Calculated properties

cristobalite-type BO$_4$P in I-4, tetragonal was studied in DD-r²SCANH, where its theoretical band gap equals 12.11 eV.

Ga3AlP4 in I-42m was studied in Boltzmann equation in the hybrid HSE06, where its share of the lattice thermal conductivity that is tunnelling between modes at 300 K by the Boltzmann equation in HSE06 equals 0.00 %, its ratio of the best direction's lattice thermal conductivity to the worst's at 300 K by the Boltzmann equation in HSE06 equals 1.01, its lattice thermal conductivity in its worst direction at 300 K by the Boltzmann equation in HSE06 equals 57.99 W/(m K), its mean width of the phonons, as a share of their frequency, at 300 K by the Boltzmann equation in HSE06 equals 0.60 % and its mean lattice thermal conductivity in HSE06 at 300 K equals 58.3 W/(m K).

Na2MgIn in F-43m was studied in r2SCAN, where its magnetic moment equals 0.00 μB/atom.

FePt2 in I4/mmm was studied in r²SCAN+rVV10, where its formation energy equals -0.30 eV/atom.

PdTe2 in P-3m1 was studied in optB86b-vdW, where its magnetic moment equals 0.00 μB/atom.

The (21-1) surface of WMo2O6 in P21/c was studied in r2SCAN, where its surface energy equals 1.90 J/m2.

HfN$_2$Ta in Pbcm, orthorhombic was studied in r2SCAN, where its spin polarisation of the current, negative for the minority spin equals 0.00 %, its lowest plasma frequency of any direction equals 1.82 eV, its highest plasma frequency of any direction equals 5.41 eV, its resistivity times mean free path equals 16.5 10⁻¹⁶ Ω m², its resistivity times mean free path, along the best axis equals 8.8 10⁻¹⁶ Ω m² and its resistivity times mean free path, along the worst axis equals 62.4 10⁻¹⁶ Ω m².

BrSb$_2$Te in R-3m, rhombohedral was studied in r²SCAN+rVV10, where its formation energy equals -0.27 eV/atom.

BiInTe in Pnma was studied in HSEsol, where its volume equals 33.9 Å³/atom.

Ba6RhPt2 in Pnnm was studied in r2SCAN, where its volume equals 43.3 Å³/atom.

ordered Mg$_{0.5}$Cd$_{0.5}$GeP$_2$ in I-4, tetragonal was studied in r²SCAN+rVV10, where its shear modulus equals 37 GPa and its Young's modulus equals 94 GPa.

Within HSE06, BCuHg$_2$Se$_4$ in I-4, tetragonal is found to have a theoretical band gap of 0.76 eV.

a MoTi$_3$V(112) slab in P2$_1$/m, monoclinic was studied in r2SCAN, where its surface energy equals 2.16 J/m2.

O$_3$PRb in P2$_1$/c, monoclinic was studied in r2SCAN, where its lattice thermal conductivity along a at 300 K by the Boltzmann equation in r2SCAN equals 1.07 W/(m K), its lattice thermal conductivity along b at 300 K by the Boltzmann equation in r2SCAN equals 4.03 W/(m K), its lattice thermal conductivity along c at 300 K by the Boltzmann equation in r2SCAN equals 1.12 W/(m K), its free path beyond which half of the heat is carried at 300 K by the Boltzmann equation in r2SCAN equals 5.8 nm, its mean lattice thermal conductivity with one isotope of each element at 300 K by the Boltzmann equation in r2SCAN equals 2.13 W/(m K) and its share of the heat-carrying phonons' scattering that is by four-phonon collisions at 300 K by the Boltzmann equation in r2SCAN equals 20.0 %.

Sm4N2S3 in C2/m was studied in r²SCAN with the gap of HSE06, with independent particles, where its film's extinction coefficient k at 193 nm equals 1.49 and its film's refractive index n at 193 nm equals 2.39.

Al$_5$Mn$_3$ in P4/mmm, tetragonal (nonmagnetic calculation) was studied in r2SCAN, where its density equals 4.89 g/cm³, its cohesive energy equals 3.46 eV/atom and its states at Fermi level equals 1.63 per eV per atom.

Within r²SCAN+rVV10, P$_2$Rh$_3$ in P-4m2, tetragonal is found to have a volume of 13.8 Å³/atom.

Cr3Si-type Mo$_3$Sn was studied in r²SCAN, from the optical spectrum, where its plasma energy of the free electrons equals 5.38 eV.

Mn5Co3 in Cmmm was studied in r²SCAN+rVV10, where its density equals 7.76 g/cm³, its energy above competing phases equals 51 meV/atom, its cohesive energy equals 4.21 eV/atom and its states at Fermi level equals 0.25 per eV per atom.

Within r²SCANh, Cs$_3$IO$_5$ in Cmcm, orthorhombic is found to have a theoretical band gap of 3.84 eV.

Mn5Si3-type Si$_3$Zr$_5$ in P6$_3$/mcm, hexagonal was studied in Meep, on r²SCAN, where its wire-grid extinction ratio at 365 nm equals 26.9 dB and its wire-grid transmittance at 365 nm equals 65 %.

Within perturbation theory (r²SCAN), MgAl2SiN4 in Pmn21 (temperature: 900, bands: hse06, carriers: holes, doping: 19) is found to have an electronic permittivity, as AMSET was given it of 4.1.

LaGaSe2 in Pm was studied in Boltzmann equation in r²SCAN+rVV10, where its share of the lattice thermal conductivity that is tunnelling between modes at 300 K by the Boltzmann equation in r2SCAN equals 2.01 %, its ratio of the best direction's lattice thermal conductivity to the worst's at 300 K by the Boltzmann equation in r2SCAN equals 1.24, its lattice thermal conductivity in its worst direction at 300 K by the Boltzmann equation in r2SCAN equals 3.22 W/(m K), its mean width of the phonons, as a share of their frequency, at 300 K by the Boltzmann equation in r2SCAN equals 1.59 % and its mean lattice thermal conductivity in r2SCAN with dispersion forces at 300 K equals 3.55 W/(m K).

CsMgS$_3$Sc in Cmcm, orthorhombic (temperature: 300) was studied in HSE06, where its lattice thermal conductivity along c at 300 K by the Boltzmann equation in HSE06 equals 2.46 W/(m K).

Cu$_2$Ta$_3$ in I4/mmm, tetragonal was studied in r2SCAN, where its formation energy equals 0.03 eV/atom.

AcCsNb$_2$O$_7$ in P4/mmm, tetragonal was studied in r2SCAN, where its lattice thermal conductivity along a at 300 K by the Boltzmann equation in r2SCAN equals 3.95 W/(m K), its lattice thermal conductivity along b at 300 K by the Boltzmann equation in r2SCAN equals 3.95 W/(m K), its lattice thermal conductivity along c at 300 K by the Boltzmann equation in r2SCAN equals 0.91 W/(m K), its free path beyond which half of the heat is carried at 300 K by the Boltzmann equation in r2SCAN equals 3.2 nm, its mean lattice thermal conductivity with one isotope of each element at 300 K by the Boltzmann equation in r2SCAN equals 2.94 W/(m K) and its share of the heat-carrying phonons' scattering that is by four-phonon collisions at 300 K by the Boltzmann equation in r2SCAN equals 15.7 %.

Within r2SCAN, a B2 AlTi(211) slab (remark: perhaps lowered by a distortion) is found to have a surface energy of 1.74 J/m2.

PdSSe in P2$_1$2$_1$2$_1$, orthorhombic was studied in HSE06, where its theoretical least direct gap equals 1.55 eV. In experiments on PdSSe (alloy, Pbca), the band gap is 0.65 eV.

Within r2SCAN, the (113) surface of Mn3Co3Ga2 in P-4m2 is found to have a surface energy of 2.07 J/m2.

a HfN$_2$Ti$_2$(01-18) slab in R-3m, rhombohedral was studied in r2SCAN, where its surface energy equals 2.12 J/m2.

Within r2SCAN, In$_7$Te$_{10}$ in R32, rhombohedral is found to have a lattice thermal conductivity along a at 300 K by the Boltzmann equation in r2SCAN of 0.57 W/(m K), a lattice thermal conductivity along b at 300 K by the Boltzmann equation in r2SCAN of 0.57 W/(m K), a lattice thermal conductivity along c at 300 K by the Boltzmann equation in r2SCAN of 0.87 W/(m K), a free path beyond which half of the heat is carried at 300 K by the Boltzmann equation in r2SCAN of 78.6 nm, a mean lattice thermal conductivity with one isotope of each element at 300 K by the Boltzmann equation in r2SCAN of 0.67 W/(m K) and a share of the heat-carrying phonons' scattering that is by four-phonon collisions at 300 K by the Boltzmann equation in r2SCAN of 22.7 %.

Ba$_4$O$_6$Ru in R-3c, rhombohedral was studied in r2SCAN, where its theoretical band gap equals 0.53 eV.